Calculated properties

At the optB88-vdW level, Bi12GeO20 (I23) shows a G (polycrystalline average) of 32.9 GPa, an isotropic modulus of elasticity E of 83.4 GPa, an isotropic Poisson's ratio of 0.267, an elastic constant C11 of 122 GPa, an elastic constant C12 of 28.4 GPa and an elastic constant C13 of 28.4 GPa. Experimentally, it has a shear modulus of 32 GPa, a Young's modulus of 82 GPa, a Poisson's ratio of 0.28, a C11 of 128 GPa (point group 23, single crystal) and a C12 of 30.5 GPa (single crystal, constant electric field). According to vdW-DF-cx, K2SO4 (Pnma) has a G (polycrystalline average) of 17.4 GPa, an isotropic modulus of elasticity E of 43.6 GPa, an isotropic Poisson's ratio of 0.255, an elastic constant C11 of 56.0 GPa, an elastic constant C12 of 19.4 GPa and an elastic constant C13 of 17.9 GPa. In the lab, it shows a shear modulus of 17.4 GPa, a Young's modulus of 44.1 GPa and a Poisson's ratio of 0.27. According to rVV10, Ni2LuB2C (I4/mmm) has a G (polycrystalline average) of 72.7 GPa, an isotropic modulus of elasticity E of 193 GPa, an isotropic Poisson's ratio of 0.327, an elastic constant C11 of 272 GPa, an elastic constant C12 of 156 GPa and an elastic constant C13 of 129 GPa. As measured, it has a C11 of 293.9 GPa (77 K, ultrasonic phase method) and a C12 of 163.4 GPa (77 K, ultrasonic phase method). At the DFT-PBE level, CaCu5-type Ni5La shows a G (polycrystalline average) of 58.6 GPa, an isotropic modulus of elasticity E of 154 GPa, an isotropic Poisson's ratio of 0.311, an elastic constant C11 of 202 GPa, an elastic constant C12 of 107 GPa and an elastic constant C13 of 87.0 GPa. In experiments on it, the shear modulus is 55.5 GPa (single crystal), the Young's modulus is 162.8 GPa (0 K, resonant ultrasound), the Poisson's ratio is 0.31 (ultrasound), the C11 is 190 GPa (hexagonal), the C12 is 96.9 GPa (hexagonal) and the C13 is 84.8 GPa (hexagonal). At the DFT-PBEsol level, hexagonal Ti5Si3 shows a G (polycrystalline average) of 99.8 GPa, an isotropic modulus of elasticity E of 245 GPa, an isotropic Poisson's ratio of 0.227, an elastic constant C11 of 298 GPa, an elastic constant C12 of 119 GPa and an elastic constant C13 of 58.5 GPa. As measured, it has a shear modulus of 96 GPa (single crystal, Hill average of elastic constants measured by resonance), a Young's modulus of 235 GPa (polycrystal, nanoindentation at 50 mN), a Poisson's ratio of 0.22 (hexagonal D88 (Mn5Si3 type), single crystal, derived from measured single-crystal elastic constants), a C11 of 285 GPa (hexagonal Ti5Si3, 298 K), a C12 of 106 GPa (single crystal, rectangular parallelepiped resonance) and a C13 of 53 GPa. At the DFT-PBEsol level, rock-salt EuO shows a G (polycrystalline average) of 71.2 GPa, an isotropic modulus of elasticity E of 176 GPa, an isotropic Poisson's ratio of 0.238, an elastic constant C11 of 239 GPa, an elastic constant C12 of 49.0 GPa and an elastic constant C13 of 49.0 GPa. Experiment gives it a C11 of 192 GPa (78 K) and a C12 of 42 GPa (ultrasonic velocity). At the r2SCAN+D4 level, AlTi2N (P6_3/mmc) shows a G (polycrystalline average) of 133 GPa, an isotropic modulus of elasticity E of 316 GPa, an isotropic Poisson's ratio of 0.191, an elastic constant C11 of 345 GPa, an elastic constant C12 of 73.5 GPa and an elastic constant C13 of 95.2 GPa. Measurements on it find a shear modulus of 112 GPa (ultrasonic pulse echo), a Young's modulus of 277 GPa (ultrasonic pulse echo) and a Poisson's ratio of 0.18 (MAX phase, hexagonal). According to revPBE+D3, beta-AlNi has a G (polycrystalline average) of 89.2 GPa, an isotropic modulus of elasticity E of 230 GPa, an isotropic Poisson's ratio of 0.288, an elastic constant C11 of 238 GPa, an elastic constant C12 of 152 GPa and an elastic constant C13 of 152 GPa. As measured, it has a shear modulus of 71.5 GPa (polycrystal, 295 K), a Young's modulus of 188 GPa (B2, polycrystal, 298 K, stoichiometric), a Poisson's ratio of 0.318 (ultrasonic pulse-echo), a C11 of 204.6 GPa (single crystal) and a C12 of 143 GPa (B2, single crystal, 298 K). According to r2SCANh, AlTa4C3 (P6_3/mmc) has a G (polycrystalline average) of 162 GPa, an isotropic modulus of elasticity E of 401 GPa, an isotropic Poisson's ratio of 0.237, an elastic constant C11 of 472 GPa, an elastic constant C12 of 165 GPa and an elastic constant C13 of 158 GPa. As measured, it has a shear modulus of 132 GPa, a Young's modulus of 324 GPa (β, 413 MAX phase) and a Poisson's ratio of 0.23 (β). At the DFT-HSE06 level, zinc-blende BP (F-43m) shows a G (polycrystalline average) of 175 GPa, an isotropic modulus of elasticity E of 394 GPa, an isotropic Poisson's ratio of 0.123, an elastic constant C11 of 366 GPa, an elastic constant C12 of 78.2 GPa and an elastic constant C13 of 78.2 GPa. As measured, it has a shear modulus of 136 GPa, a Young's modulus of 324 GPa, a Poisson's ratio of 0.19, a C11 of 315 GPa (293 K) and a C12 of 100 GPa (293 K). At the r2SCAN0 level, SrN2O6 (Pa-3) shows a G (polycrystalline average) of 13.6 GPa, an isotropic modulus of elasticity E of 36.5 GPa, an isotropic Poisson's ratio of 0.336, an elastic constant C11 of 48.1 GPa, an elastic constant C12 of 31.5 GPa and an elastic constant C13 of 31.5 GPa. In the lab, it shows a shear modulus of 13.8 GPa (298 K, Hill average of single-crystal elastic constants), a Young's modulus of 36 GPa (298 K, Hill average of single-crystal elastic constants), a Poisson's ratio of 0.347 (293 K, Hill average of single-crystal elastic constants), a C11 of 42.55 GPa (293 K, ultrasonic) and a C12 of 29.21 GPa (cubic, single crystal, 293 K). According to revTPSS, cubic NbKO3 has a G (polycrystalline average) of 118 GPa, an isotropic modulus of elasticity E of 292 GPa, an isotropic Poisson's ratio of 0.235, an elastic constant C11 of 405 GPa, an elastic constant C12 of 72.9 GPa and an elastic constant C13 of 72.9 GPa. Measurements on it find a C11 of 255 GPa (cubic, high-temperature cubic phase) and a C12 of 80 GPa (cubic perovskite). According to DFT-r2SCAN, B2 CsCl has a G (polycrystalline average) of 10.8 GPa, an isotropic modulus of elasticity E of 27.0 GPa, an isotropic Poisson's ratio of 0.255, an elastic constant C11 of 37.1 GPa, an elastic constant C12 of 9.0 GPa and an elastic constant C13 of 9.0 GPa. In experiments on CsCl (Pm-3m), the shear modulus is 10 GPa, the Young's modulus is 25 GPa (cubic, 293 K, polycrystal average from single-crystal data), the Poisson's ratio is 0.27 (cubic, 293 K, polycrystal average from single-crystal data), the C11 is 36.4 GPa (single crystal, 293 K, ultrasonic) and the C12 is 8.82 GPa (CsCl type, single crystal, 298 K, adiabatic). According to r2SCAN0, Mg10Si3O18H4 (Pnn2) has a G (polycrystalline average) of 105 GPa, an isotropic modulus of elasticity E of 260 GPa, an isotropic Poisson's ratio of 0.231, an elastic constant C11 of 298 GPa, an elastic constant C12 of 73.6 GPa and an elastic constant C13 of 101 GPa. When Mg10Si3O18H4 (superhydrous B, Pnnm) is measured, the shear modulus is 96.99 GPa (Hill average of single-crystal elastic constants) and the Poisson's ratio is 0.24 (Hill average of single-crystal elastic constants). According to B3LYP, helvine (Mn4Be3Si3O12S) has a G (polycrystalline average) of 50.6 GPa, an isotropic modulus of elasticity E of 133 GPa, an isotropic Poisson's ratio of 0.312, an elastic constant C11 of 173 GPa, an elastic constant C12 of 90.0 GPa and an elastic constant C13 of 90.0 GPa. According to RPBE, BiPdEr (F-43m) has a G (polycrystalline average) of 34.9 GPa, an isotropic modulus of elasticity E of 90.4 GPa, an isotropic Poisson's ratio of 0.296, an elastic constant C11 of 116 GPa, an elastic constant C12 of 52.8 GPa and an elastic constant C13 of 52.8 GPa. In the lab, it shows a Young's modulus of 110 GPa (half-Heusler, polycrystal, spark plasma sintered, PEM). According to revTPSS, bromellite (BeO) has a G (polycrystalline average) of 155 GPa, an isotropic modulus of elasticity E of 374 GPa, an isotropic Poisson's ratio of 0.207, an elastic constant C11 of 433 GPa, an elastic constant C12 of 118 GPa and an elastic constant C13 of 84.9 GPa. Measurements on BeO (P63mc) find a shear modulus of 161.8 GPa (polycrystal, 298 K), a Young's modulus of 350 GPa (ceramic, 99.5% pure), a Poisson's ratio of 0.26 (ceramic, 99.5% BeO), a C11 of 461 GPa (bromellite), a C12 of 126.5 GPa (single crystal, 300 K) and a C13 of 88.5 GPa (at room temperature, on a single crystal). At the r2SCAN+D3 level, orthorhombic LaGaO3 (Pnma) shows a G (polycrystalline average) of 90.0 GPa, an isotropic modulus of elasticity E of 232 GPa, an isotropic Poisson's ratio of 0.290, an elastic constant C11 of 302 GPa, an elastic constant C12 of 108 GPa and an elastic constant C13 of 117 GPa. According to optB86b-vdW, Nb2CAs MAX phase has a G (polycrystalline average) of 126 GPa, an isotropic modulus of elasticity E of 315 GPa, an isotropic Poisson's ratio of 0.254, an elastic constant C11 of 342 GPa, an elastic constant C12 of 116 GPa and an elastic constant C13 of 166 GPa. At the LAK level, MnB4 (P21/c) shows a G (polycrystalline average) of 265 GPa, an isotropic modulus of elasticity E of 598 GPa, an isotropic Poisson's ratio of 0.129, an elastic constant C11 of 539 GPa, an elastic constant C12 of 75.1 GPa and an elastic constant C13 of 94.8 GPa. At the r2SCAN+D3 level, rock-salt HfN (Fm-3m) shows a G (polycrystalline average) of 169 GPa, an isotropic modulus of elasticity E of 424 GPa, an isotropic Poisson's ratio of 0.256, an elastic constant C11 of 631 GPa, an elastic constant C12 of 119 GPa and an elastic constant C13 of 119 GPa. As measured, it has a shear modulus of 141 GPa (isotropic average), a Young's modulus of 420 GPa (ceramic, 298 K, stoichiometric, porosity unknown), a Poisson's ratio of 0.25 (cubic), a C11 of 679 GPa (rock salt) and a C12 of 119 GPa (rock salt). At the r2SCAN+D4 level, α-BeH2 (Ibam) shows a G (polycrystalline average) of 27.2 GPa, an isotropic modulus of elasticity E of 61.9 GPa, an isotropic Poisson's ratio of 0.136, an elastic constant C11 of 53.5 GPa, an elastic constant C12 of 2.7 GPa and an elastic constant C13 of 3.5 GPa. According to LAK, pyrite-type PtAs2 has a G (polycrystalline average) of 93.2 GPa, an isotropic modulus of elasticity E of 225 GPa, an isotropic Poisson's ratio of 0.207, an elastic constant C11 of 300 GPa, an elastic constant C12 of 41.7 GPa and an elastic constant C13 of 41.7 GPa. At the PBE+D3 level, CrLiGe2O6 pyroxene shows a G (polycrystalline average) of 57.1 GPa, an isotropic modulus of elasticity E of 145 GPa, an isotropic Poisson's ratio of 0.270, an elastic constant C11 of 192 GPa, an elastic constant C12 of 82.6 GPa and an elastic constant C13 of 70.1 GPa. According to DFT-r2SCAN, AlLiSi2O6 (C2/c) has a G (polycrystalline average) of 86.8 GPa, an isotropic modulus of elasticity E of 218 GPa, an isotropic Poisson's ratio of 0.253, an elastic constant C12 of 95.3 GPa, an elastic constant C13 of 103 GPa and an elastic constant C33 of 290 GPa. Experiment gives it a shear modulus of 72 GPa (spodumene, single crystal, 298 K, isotropic average) and a Poisson's ratio of 0.26 (spodumene, isotropic Voigt-Reuss-Hill average from single-crystal elastic constants). Experiment gives AlLiSi2O6 (keatite type, P41212) a Young's modulus of 118 GPa (ceramic). At the DFT-HSE06 level, hcp Tm (P6_3/mmc) (remark: perhaps far from converged in the k-mesh) shows a G (polycrystalline average) of 35.7 GPa, an isotropic modulus of elasticity E of 85.3 GPa, an isotropic Poisson's ratio of 0.193, an elastic constant C11 of 95.7 GPa, an elastic constant C12 of 31.9 GPa and an elastic constant C13 of 15.2 GPa. As measured, it has a shear modulus of 30.4 GPa, a Young's modulus of 74 GPa (hcp, 300 K), a Poisson's ratio of 0.213 (298 K), a C11 of 92.5 GPa (ultrasonic velocities at room temperature) and a C12 of 33.5 GPa (ultrasonic velocities at room temperature). At the MS2 level, η-TiNi3 (P63/mmc) shows a G (polycrystalline average) of 113 GPa, an isotropic modulus of elasticity E of 290 GPa, an isotropic Poisson's ratio of 0.279, an elastic constant C11 of 382 GPa, an elastic constant C12 of 148 GPa and an elastic constant C13 of 125 GPa. At the vdW-DF2 level, BeAlSiO5H (P2_1/c) shows a G (polycrystalline average) of 90.5 GPa, an isotropic modulus of elasticity E of 224 GPa, an isotropic Poisson's ratio of 0.236, an elastic constant C11 of 262 GPa, an elastic constant C12 of 74.6 GPa and an elastic constant C13 of 93.9 GPa. At the revPBE level, tetragonal LuLiF4 shows a G (polycrystalline average) of 32.3 GPa, an isotropic modulus of elasticity E of 84.5 GPa, an isotropic Poisson's ratio of 0.307, an elastic constant C11 of 117 GPa, an elastic constant C12 of 43.4 GPa and an elastic constant C13 of 50.3 GPa. According to rVV10, CuAs2O4 (P4_2/mbc) has a G (polycrystalline average) of 9.98 GPa, an isotropic modulus of elasticity E of 27.4 GPa, an isotropic Poisson's ratio of 0.372, an elastic constant C11 of 36.0 GPa, an elastic constant C12 of 33.0 GPa and an elastic constant C13 of 20.1 GPa. At the DFT-r2SCAN level, Ni shows a G (polycrystalline average) of 108 GPa, an isotropic modulus of elasticity E of 279 GPa, an isotropic Poisson's ratio of 0.288, an elastic constant C11 of 311 GPa, an elastic constant C12 of 174 GPa and an elastic constant C13 of 174 GPa. Experiment gives Ni (Fm-3m) a shear modulus of 80 GPa, a Young's modulus of 207 GPa, a Poisson's ratio of 0.32 (fcc, polycrystal, derived from measured elastic moduli), a C11 of 250 GPa (298 K) and a C12 of 147.3 GPa (fcc). According to DFT-r2SCAN, rhombohedral AlPrO3 has a G (polycrystalline average) of 124 GPa, an isotropic modulus of elasticity E of 310 GPa, an isotropic Poisson's ratio of 0.249, an elastic constant C11 of 372 GPa, an elastic constant C12 of 138 GPa and an elastic constant C13 of 99.8 GPa.